Crystal	Space group	Case	experiment	Functional	Remark	Result
rhombohedral SrTiO3	R-3, rhombohedral	-	SrTiO3 (Pm-3m): formation enthalpy = -398.9 kcal/mol, or -3.46 eV/atom	PBEsol	-	ΔEf -3.14 eV/atom
monoclinic Ag2InSnSb2	Cm, monoclinic	-	-	HSE06	doubtful	energy relative to the composition-weighted average of AgInSb and AgSnSb in their Ima2 forms -4.076 meV atom⁻¹
triclinic ZnFeP2O7	P1, triclinic	-	-	r2SCAN	-	volume per atom 11.1 Å^3/atom
cubic TaAgCu4	F-43m, cubic	-	-	HSE06	-	DOS near EF (about ±0.2 eV) 0.197 states/eV per atom; GH 75.11 GPa; isotropic Young's modulus in the Voigt–Reuss–Hill (VRH) scheme 194.6 GPa; C11 242.9 GPa; C12 116.6 GPa; C44 84.33 GPa
rhombohedral InAl3PSb3	R3m, rhombohedral	-	-	PBEsol	-	ΔEf -0.16 eV/atom
wurtzite ZnO	P63mc	+0.5% uniaxial strain along [1-100]	unstrained ZnO (P63mc): volume = 11.90 Å³/atom (293 K, diffraction)	r2SCAN+D3(BJ)	-	volume per atom 11.7 Å^3/atom
ZrNbV2Ge2	P4mm	-	-	PBEsol	-	volume per atom 15.7 Å^3/atom
trigonal InGa2Al3N6	P3m1, trigonal	-	-	r2SCAN	-	ΔEf -0.98 eV/atom
rhombohedral Be2Zn3S2Se3	R3m, rhombohedral	-	-	optB86b-vdW	-	theoretical min. direct gap 1.932 eV
HfTaSi2C4	P3m1	-	-	MS-PBEl	-	ΔEf -0.04 eV/atom
HfV4Se10	P-3m1	-	-	PBEsol+SOC	-	DOS near EF (about ±0.4 eV) 0.678 states/eV per atom; max. atomic spin moment ms 1.101 Bohr magnetons; magnitude of the largest atomic orbital magnetic moment 0.011 Bohr magnetons
rhombohedral SrPbO3	R-3, rhombohedral	lattice fixed to that of BaPbO3	-	r2SCAN	-	static k value 15.9
cubic Cu3In	Pm-3m, cubic	-	-	PET-OMAD-S (machine-learned potential)	-	lowest zone-centre optic mode frequency (negative when imaginary) 114.3 cm⁻¹
orthorhombic La3P2S	Immm, orthorhombic	-	-	HSE06	-	ΔEf -2.05 eV/atom
Ta2Nb2Fe	I4/mmm	-	-	PBEsol+DMFT	-	largest paramagnetic-state d-shell local moment at long times 0.558 Bohr magnetons; maximum instantaneous local moment of a d shell 1.843 Bohr magnetons; mass enhancement m*/m 1.404
LaCuIn2Si	Imm2	-	-	WC	-	DOS near EF (about ±0.2 eV) 0.495 states/eV per atom